Computed values

With rev-vdW-DF2, we obtain for K2Li2SnSe4 (space group C2/m) an atomic volume of 25 A^3/atom. As measured, unstrained TiO2 (Pnma) has a volume of 11.43 Å³/atom (diffraction). With PET-OMAD-S (machine-learned potential), we obtain for ramsdellite TiO2 (+2.4% biaxial strain in the (100) plane) an atomic volume of 12 A^3/atom. With GGA-PBEsol, we obtain for orthorhombic Al2B3N5 (space group Imm2, No. 44) (+2% biaxial strain in the (001) plane) an atomic volume of 8 A^3/atom. Calculations on Cu6BSn2 (space group Fm-3m) with GGA-PBEsol yield an atomic volume of 13 A^3/atom. With LDA, we obtain for rhombohedral ordered Mg0.4Cd0.6S (space group R3m, No. 160) (at 1 GPa) an atomic volume of 23 A^3/atom. Calculations on trigonal ordered Sc0.5Al0.5N (space group P3m1, No. 156) (-1% biaxial strain in the (11-20) plane) with OFR2 yield an atomic volume of 12 A^3/atom. Calculations on tetragonal Lu4CS3 (space group I4/mmm, No. 139) with r2SCAN+SOC yield an atomic volume of 18 A^3/atom. Calculations on tetragonal CaAg5Ga (space group I-4m2, No. 119) with PET-OMAD-S (machine-learned potential) yield an atomic volume of 18 A^3/atom. Calculations on In2PSb (space group Cm) with r²SCAN yield an atomic volume of 30 A^3/atom. With HSE, we obtain for orthorhombic VWPt2 (space group Cmmm, No. 65) an atomic volume of 15 A^3/atom. Calculations on FeInAl2 (space group I4/mmm) with HSE (remark: doubtful) yield an atomic volume of 17 A^3/atom. Calculations on orthorhombic Zr4Mo4Al3Ga (space group Amm2, No. 38) (+1.2% biaxial strain in the (001) plane) with PET-OMat-S (machine-learned potential) yield an atomic volume of 19 A^3/atom. Calculations on trigonal GaB2P3 (space group P3m1, No. 156) (at 4 GPa) with LDA yield an atomic volume of 13 A^3/atom. With LDA, we obtain for Hg2Cd2Se3Te (space group Pm) an atomic volume of 29 A^3/atom. With r2SCAN+rVV10, we obtain for MgB2GeO6 (space group R-3) (+4.5% biaxial strain in the (11-20) plane) an atomic volume of 9 A^3/atom. With r2SCAN+SOC, we obtain for tetragonal HfTiTaSn (space group P4mm, No. 99) an atomic volume of 19 A^3/atom. In the lab, HfGe2 (Cmcm) shows a volume of 18.03 Å³/atom (diffraction). With r²SCAN, we obtain for orthorhombic HfGe2 (space group Fddd, No. 70) an atomic volume of 18 A^3/atom. Measurements on MoO3 (Pnma) find a volume of 12.69 Å³/atom (diffraction). Calculations on MoO3 (space group Cc) with PET-MAD-S 1.6 (machine-learned potential) yield an atomic volume of 13 A^3/atom. Calculations on rhombohedral Zn2BiS (space group R-3m, No. 166) with r2SCAN+rVV10 yield an atomic volume of 20 A^3/atom. Calculations on orthorhombic AuCa (space group Cmcm, No. 63) with GGA-PBEsol yield an atomic volume of 27 A^3/atom. Calculations on HfZrN2 (space group I41/amd) with SOGGA yield an atomic volume of 11 A^3/atom. Calculations on orthorhombic Sr2YScAg4Zn2 (space group C222, No. 21) with LDA yield an atomic volume of 22 A^3/atom. Calculations on trigonal Ir2Zn3 (space group P-3m1, No. 164) with BEEF-vdW yield an atomic volume of 16 A^3/atom. Calculations on orthorhombic K3NaAg2Te3 (space group Amm2, No. 38) with GGA-PBEsol yield an atomic volume of 29 A^3/atom.